DFT results

When calcium magnesium orthosilicate olivine is calculated with DFT-r2SCAN, the volumetric mass density is 3.06 g/cm³, the energy relative to competing phases is -14 meV/atom and the atomisation energy per atom is 6.05 eV per atom. When CaMgSiO4 (Pnma) is measured, the density is 3.046 g/cm³ (monticellite, 298 K).
When Ni₂₄Si₈C in #123 (no spin) is calculated with DFT-r2SCAN, the enthalpy of formation is -0.3 eV per atom.
When the (210) surface plane of BaPd₃ in #221 is calculated with DFT-PBE, the surface energy σ is 0.3 J/m^2.
We ran VASP (HSE06, coarse mesh) on +2%-strained GaSb and found that its log10 of the direct electron Auger coefficient C_n is -27.84 cm⁶/s, its log₁₀ C_p (direct Auger) is -27.28 cm⁶/s and its min(ΔE_ΓX, ΔE_ΓL) is 0.295 eV.
We ran VASP (PBE, full mesh) on the Te–Ga complex in the 4 µm Si layer doped at 6×10¹⁴ cm⁻³ and found that its energy of the first level measured from the valence-band edge is 0.878 eV, its energy distance from the last level up to the conduction band is 0.276 eV and its base-10 logarithm of the dark current density is -20.1 A/cm².
We ran DFT-r2SCAN on HfGeAs in #129 and found that its volume is 18 Å3/atom.
We ran DFT-r2SCAN on the (001) surface plane of La₂OsSiAs in #129 and found that its workfunction is 2.2 eV.
When double perovskite barium indium niobate is calculated with r2SCAN+rVV10, the enthalpy of formation is -3.0 eV per atom.
When 950 °C-grown Si with 10^19.85/cm³ Ga doping is calculated with VASP (PBEsol with hybrid band edges), the log10 of the hole concentration in cm⁻³ is 19.85, the acceptor energy level is 0.0431 eV and the supersaturation Δμ is 0.130 eV.
When the (310) surface plane of LiPt in #221 is calculated with r2SCAN+rVV10, the surface energy σ is 1.6 J/m^2.
When Ba2PdF6 in Cmce is calculated with DFT-HSE06, the computed energy gap is 4.1 eV.
We ran DFT-r2SCAN on Na₂ThAs₂ in #62 and found that its volume is 26 Å3/atom.
When Nd2ZrC2Se in P63/mmc is calculated with DFT-r2SCAN, the B_0 is 122 GPa.
We ran r2SCAN+rVV10 on the (001) surface of InCl in P4/nmm and found that its IP is 5.6 eV.
When LuAcIr in #139 is calculated with DFT-r2SCAN, the enthalpy of formation is -0.6 eV per atom.
We ran DFT-r2SCAN on Rb4PbU3O12 in Im-3m and found that its enthalpy of formation is -2.8 eV per atom.
We ran DFT-r2SCAN on Cs₃Rb₄GdO₅ in #1 and found that its computed energy gap is 1.9 eV.
We ran DFT-r2SCAN on ErFe₂Si₂ in #139 and found that its volume is 15 Å3/atom.
When the (101) surface plane of TiP₂ (titanium diphosphide) in #62 is calculated with DFT-r2SCAN, the workfunction is 4.4 eV.
We ran the study of a defect (r2SCAN+rVV10, against HSE06's band edges) on an interstitial H atom (Hᵢ) in Pb₂InBr₅ in #140 and found that its ΔE_f of the defect at midgap under optimal growth conditions for its formation is 1.74 eV.
We ran r2SCAN+rVV10 on orthorhombic perovskite caesium calcium iodide and found that its computed energy gap is 4.4 eV.
We ran DFT-HSE06 on MoBS₃ in #164 and found that its computed E_g (direct) is 2.37 eV.
We ran VASP (PBE+U) on GaN containing carbon as an impurity and found that its energy level above the valence-band maximum (VBM) is 0.8810 eV, its log₁₀ C_p is -6.81 cm³/s, its DLTS signal peak temperature T_p is 402 K and its radiative C_n is 0.485 10⁻¹³ cm³/s.
When K₃WP₃ in #36 is calculated with r2SCAN+rVV10, the computed energy gap is 0.0 eV.
We ran r2SCAN+rVV10 on PbInBr₃ in #63 and found that its volume is 34 Å3/atom.
We ran r2SCAN+rVV10 on tetragonal lithium metaborate and found that its volumetric mass density is 2.91 g/cm³ and its energy relative to competing phases is -34 meV/atom. Experiment gives LiBO2 (P21/c) a density of 2.18 g/cm³.
When Na2PtO2 in Immm is calculated with G0W0@r2SCAN, the lowest direct QP gap from one-shot GW starting from r2SCAN is 3.82 eV and the r2SCAN-based G0W0 direct–fundamental gap difference is 0.20 eV.
We ran HSE (33% exact exchange) defect and phase energies in mass action on beryllium-doped GaP containing 41 mol% GaAs, with a dopant concentration of 10^19.12 cm⁻³, grown at 920 °C and anion share 0.55 and found that its supersaturation Δμ is -0.217 eV.
We ran DFT-PBE on the (10-11) surface plane of CaAuSb in #194 and found that its surface energy σ is 0.5 J/m^2.
We ran a Pourbaix diagram (r2SCAN, with tabulated energies of ions and oxides) on HfIr₃B₄ in #176 (pH: 7) and found that its thermodynamic driving force for aqueous decomposition at pH 7 and a potential of 0 V is 1.75 eV per atom, its dissolved plus gaseous atom fraction on an O- and H-free basis (pH = 7, E = 0 V) is 50 % and its volume ratio of oxygen-containing solid products to the parent phase at pH 7 and 0 V is 0.4.
When CdTe containing 10^17.2 P atoms/cm³, grown at 700 °C and anion richness 0.5 (0 = anion-poor, 1 = anion-rich) is calculated with VASP (PBEsol with hybrid band edges), the log10 of the hole concentration in cm⁻³ is 17.13, the log₁₀ of the concentration of compensating charges in cm⁻³ is 15.88 and the supersaturation Δμ is -0.121 eV.
When WS2: monolayer WS2 with 3 S removed, structure 6a137d is calculated with our DFT code (PBEsol), the energy referenced to the starting point is -0.07 eV.